DFT results

DFT-PBE gives TaNbCo4 (F-43m) an electronic DOS in a window of about ±0.2 eV centered on the Fermi energy of 1.514 states/eV per atom and a spin polarization P close to the Fermi level of -7.12 %.
DFT-PBE gives GeWO5 (Pm) (on the lattice of SnWO5) (remark: doubtful) an electronic DOS in a window of about ±0.2 eV centered on the Fermi energy of 0.081 states/eV per atom.
TPSS gives tantalum (Ta) (Im-3m) an electronic DOS in a window of about ±0.2 eV centered on the Fermi energy of 1.349 states/eV per atom, an isotropically averaged Drude plasma energy of 8.931 eV and a ⟨ρλ⟩ (orientational average) of 4.224 10⁻¹⁶ Ω m². Measurements on it find a plasma energy of 6.2 eV.
DFT-r2SCAN predicts that MnFe5 (P-3m1) (+1.5% biaxial strain in the (0001) plane, other dimensions held) has an electronic DOS in a window of about ±0.2 eV centered on the Fermi energy of 0.861 states/eV per atom, a spin polarization P close to the Fermi level of -36.29 % and a highest spin moment of any atom of 3.128 Bohr magnetons.
r2SCAN+rVV10 predicts that TaVO4 (Cmmm) (on the lattice of TaNbO4) has an electronic DOS in a window of about ±0.2 eV centered on the Fermi energy of 0.249 states/eV per atom, a spin polarization P close to the Fermi level of 96.16 % and a highest spin moment of any atom of 1.839 Bohr magnetons.
DFT-PBE predicts that hexagonal nickel(II) sulfide has an electronic DOS in a window of about ±0.2 eV centered on the Fermi energy of 0.668 states/eV per atom and a mean Fermi velocity ⟨vF⟩ of 3.309 10⁵ m/s.
DFT-PBEsol predicts that AuNiSnBi (P3m1) has an electronic DOS in a window of about ±0.2 eV centered on the Fermi energy of 0.468 states/eV per atom, an isotropically averaged Drude plasma energy of 6.196 eV, an unscreened plasma energy in the basal plane of 6.680 eV, an intraband plasma frequency ωp (E ∥ c) of 5.091 eV, a ⟨ρλ⟩ (orientational average) of 10.89 10⁻¹⁶ Ω m² and a basal-plane resistivity scaling figure of merit (ρ0λ) of 9.536 10⁻¹⁶ Ω m².
DFT-PBEsol gives WC-type MoN (P-6m2) (+1% uniaxial strain along [1-100]) an electronic DOS in a window of about ±0.2 eV centered on the Fermi energy of 0.537 states/eV per atom, a mean Fermi velocity ⟨vF⟩ of 6.329 10⁵ m/s, a strain energy of 1.649 meV/atom and an axial stress under uniaxial loading (tensile positive) of 5.376 GPa.
MS2 predicts that TaReS4 (P-6m2) (at 6 GPa) has an electronic DOS in a window of about ±0.2 eV centered on the Fermi energy of 0.680 states/eV per atom.
DFT-PBE gives Hf2TiNbN4 (R3m) an electronic DOS in a window of about ±0.2 eV centered on the Fermi energy of 0.370 states/eV per atom.
DFT-PBE predicts that CaMnBi2 (P4/nmm) (-1% biaxial strain in the (110) plane) has an electronic DOS in a window of about ±0.2 eV centered on the Fermi energy of 0.321 states/eV per atom and a highest spin moment of any atom of 4.301 Bohr magnetons. In experiments on unstrained CaMnBi2 (P4/nmm), the ordered moment is 3.68 μB (single crystal, for Mn, 50 K, single-crystal neutron diffraction).
DFT-r2SCAN gives CoPt2NiAl4 (Pm) an electronic DOS in a window of about ±0.2 eV centered on the Fermi energy of 0.276 states/eV per atom.
DFT-PBEsol gives ordered W0.5Mo0.5Si2 (Cmmm) (remark: doubtful) an electronic DOS in a window of about ±0.2 eV centered on the Fermi energy of 0.088 states/eV per atom.
DFT-r2SCAN predicts that Cu2In3 (C2/m) has an electronic DOS in a window of about ±0.2 eV centered on the Fermi energy of 0.346 states/eV per atom.
DFT-r2SCAN predicts that CoIr (R-3m) (remark: not the ground state) has an electronic DOS in a window of about ±0.2 eV centered on the Fermi energy of 1.179 states/eV per atom, a mean Fermi velocity ⟨vF⟩ of 4.178 10⁵ m/s, a spin polarization P close to the Fermi level of -31.96 % and a highest spin moment of any atom of 1.969 Bohr magnetons.
DFT-r2SCAN predicts that CoFe (Cmmm) (-3% biaxial strain in the (001) plane) has an electronic DOS in a window of about ±0.2 eV centered on the Fermi energy of 0.460 states/eV per atom, a mean Fermi velocity ⟨vF⟩ of 5.978 10⁵ m/s, a spin polarization P close to the Fermi level of -45.81 % and a highest spin moment of any atom of 2.890 Bohr magnetons. In experiments on unstrained CoFe (Pm-3m), the ordered moment is 2.9 μB (for Fe, ordered alloy, neutron diffraction and magnetometer).
DFT-PBEsol gives LuDyFe4 (F-43m) (-2.4% biaxial strain in the (001) plane) an electronic DOS in a window of about ±0.2 eV centered on the Fermi energy of 1.964 states/eV per atom, a spin polarization P close to the Fermi level of 57.68 %, a highest spin moment of any atom of 4.998 Bohr magnetons, a strain energy of 8.583 meV/atom and an average in-plane stress (σxx + σyy)/2 (tensile > 0) of -4.738 GPa.
DFT-PBE predicts that CrNiAs2Se6 (C2) (at 2 GPa) has an electronic DOS in a window of about ±0.2 eV centered on the Fermi energy of 0.283 states/eV per atom, a spin polarization P close to the Fermi level of -5.20 % and a highest spin moment of any atom of 2.409 Bohr magnetons.
DFT-r2SCAN gives CaAl2C2 (P2/m) an electronic DOS in a window of about ±0.2 eV centered on the Fermi energy of 0.258 states/eV per atom.
DFT-r2SCAN predicts that ilmenite TiFeO3 has an electronic DOS in a window of about ±0.2 eV centered on the Fermi energy of 0.187 states/eV per atom, a spin polarization P close to the Fermi level of -100 % and a highest spin moment of any atom of 3.710 Bohr magnetons. As measured, it has an ordered moment of 4 μB (ilmenite, for Fe).
DFT-PBE gives IrCo3 (Pm-3m) an electronic DOS in a window of about ±0.2 eV centered on the Fermi energy of 1.492 states/eV per atom, a mean Fermi velocity ⟨vF⟩ of 2.948 10⁵ m/s, a spin polarization P close to the Fermi level of -32.32 % and a highest spin moment of any atom of 1.603 Bohr magnetons.
DFT-PBE gives HfZrTiN3 (P3m1) (-0.5% biaxial strain in the (0001) plane) an electronic DOS in a window of about ±0.2 eV centered on the Fermi energy of 0.339 states/eV per atom.
rev-vdW-DF2 predicts that MoReS4 (P-6m2) (at 1 GPa) has an electronic DOS in a window of about ±0.2 eV centered on the Fermi energy of 0.588 states/eV per atom and a highest spin moment of any atom of 0.000 Bohr magnetons.
rVV10 gives WReTe4 (P-6m2) (at 1 GPa) (remark: doubtful: the cells may be in different spin or electronic states, so their differences needn't come from the stated change) an electronic DOS in a window of about ±0.2 eV centered on the Fermi energy of 0.508 states/eV per atom.